Simulation summary

AlPtNb6 (Pm-3) was studied in PET-OMAD-S (machine-learned potential), where its bulk elastic modulus equals 163 GPa.
Within PBE, In4PAs2Sb (Cm) is found to have an enthalpy of formation of -0.19 eV/atom.
A sheet of PbSnO2 (+1% biaxial strain in its plane) was studied in PET-MAD-S 1.6 (machine-learned potential), where its lowest zone-center optical phonon frequency (negative if imaginary) equals 95.36 cm^-1.
Within PBE, Zn3CdSTe3 (Pm) (+2% biaxial strain in the (001) plane, other dimensions held) (remark: doubtful) is found to have a total energy per atom referenced to zero strain of 6.201 meV atom⁻¹.
PdAuAg6In4 (Cm) was studied in PET-OMat-S (machine-learned potential) (remark: without LO-TO splitting), where its highest phonon wavenumber at q = 0 (without LO–TO splitting) equals 149 cm^-1.
AlCuSi2N4 (I-4) was studied in PBE, where its conduction-band effective mass equals 0.41 m_0.
Cu6SnGe (Pmm2) was studied in PBEsol, where its enthalpy of formation equals -0.02 eV/atom.
Within PBE, Bi2LuO4Cl (P4/mmm) is found to have a computed minimum vertical band gap of 1.581 eV.
Within HSE06, ZrMg2SiO6 (R3) is found to have a computed minimum vertical band gap of 6.450 eV.
Within LDA, AgCu3Br4 (P-43m) is found to have an enthalpy of formation of -0.41 eV/atom.
Within r2SCAN+rVV10, Ga2AlSb3 (P3m1) is found to have a computed minimum vertical band gap of 0.661 eV.
Within PET-MAD-S 1.6 (machine-learned potential), CsKF2 (P4/mmm) is found to have a modulus of rigidity (Hill average) of 11.32 GPa, an E_VRH of 29.59 GPa, an elastic stiffness c11 of 41.14 GPa, an elastic stiffness c12 of 25.40 GPa, an elastic stiffness c13 of 9.78 GPa and an elastic stiffness c33 of 57.28 GPa.
Within r2SCAN, alpha-cristobalite-like CO2 (-1.2% biaxial strain in the (001) plane) is found to have an atomic volume of 7.4 A^3/atom. Experimentally, unstrained CO2 (Pa-3) has a volume of 14.82 Å³/atom (150 K, diffraction).
Within PBEsol, HfP2S6 (Fdd2) is found to have an atomic volume of 27.1 A^3/atom.
Zn2NCl (R3m) (-2% biaxial strain in the (0001) plane) was studied in PBE+D3(BJ), where its strain perpendicular to the (0001) plane equals 1.051 %.
Within PBE, zinc-blende NbN is found to have an atomic volume of 13.5 A^3/atom. In the lab, NbN (Fm-3m) shows a volume of 10.57 Å³/atom (diffraction).
Within rev-vdW-DF2, Bi2Pb2Se5 (P-3m1) (+2% biaxial strain in the (0001) plane, other dimensions held) is found to have a computed bandgap energy of 0.42 eV.
TiO2 (P3121) (+1% uniaxial strain along [0001]) was studied in HSE06, where its computed minimum vertical band gap equals 4.943 eV. Measurements on unstrained TiO2 (anatase, I41/amd) find a smallest direct gap of 3.5 eV.
Within PBEsol, CoFe6Mn (I4/mmm) is found to have a magnetization M of 2.13 μ_B/atom.
Heusler AlFe2Mn (Fm-3m) was studied in LDA (remark: not the ground state; doubtful), where its electronic density of states near the Fermi level (within about 0.2 eV) equals 0.614 states/eV per atom and its spin polarization P close to the Fermi level equals 86.42 %.
InGaP2 (P-4m2) (on the lattice of InGaAs2) was studied in WC, where its computed bandgap energy equals 0.19 eV. Measurements on InGaP2 (phase not stated) find a band gap of 1.83 eV (p-type).
InB3P4 (P-43m) was studied in PET-MAD-S 1.6 (machine-learned potential), where its enthalpy of formation equals -0.02 eV/atom.
Within PET-OMAD-S (machine-learned potential), Zn6S5Te (Cm) (+2% uniaxial strain along [100], other dimensions held) is found to have a total energy per atom referenced to zero strain of 2.939 meV atom⁻¹ and a uniaxial tensile stress (negative in compression) of 2.286 GPa.
Within PBEsol, Ti3Ca2BaO9 (Cmmm) (+1% biaxial strain in the (100) plane) is found to have an atomic volume of 12.0 A^3/atom.
AgCoSi2 (Pmn21) was studied in PBE, where its electronic density of states near the Fermi level (within about 0.2 eV) equals 0.440 states/eV per atom.
MoTiCa2O6 (I4/m) was studied in PBE, where its D_calc equals 4.497 g/cm3, its avg. NN distance r_NN equals 2.077 Å, its lattice parameter along the a axis equals 5.467 Å, its lattice constant c equals 7.906 Å and its ⟨d⟩ from the Ca site to its 12 NNs equals 2.766 Å.
Nb6AsP5 (Cm) (+2% uniaxial strain along [001], other dimensions held) was studied in PBE, where its avg. NN distance r_NN equals 2.559 Å, its smallest first-neighbour distance of arsenic equals 2.615 Å and its longest As bond length in the first coordination shell equals 2.636 Å.
Pt2AuAg (P2/m) (+1.5% biaxial strain in the (001) plane) was studied in PBEsol, where its longest Au bond length in the first coordination shell equals 2.831 Å and its strain perpendicular to the (001) plane equals -1.455 %.
PtSnZr2S8 (C2/m) (+1.2% biaxial strain in the (100) plane) was studied in r2SCAN, where its computed bandgap energy equals 0.81 eV.
ZnSiO3 (R32) (+2% biaxial strain in the (0001) plane) was studied in PBEsol, where its strain perpendicular to the (0001) plane equals -1.024 %.
ferroelectric NbLiO3 (+2.4% biaxial strain in the (10-10) plane, other dimensions held) was studied in r2SCAN, where its computed minimum vertical band gap equals 3.769 eV. Experimentally, unstrained NbLiO3 (R3c) has a smallest direct gap of 3.9 eV (single crystal, 298 K, direct transition).
Within PBE, Ca2OsCuO6 (Fm-3m) is found to have an atomic volume of 12.2 A^3/atom.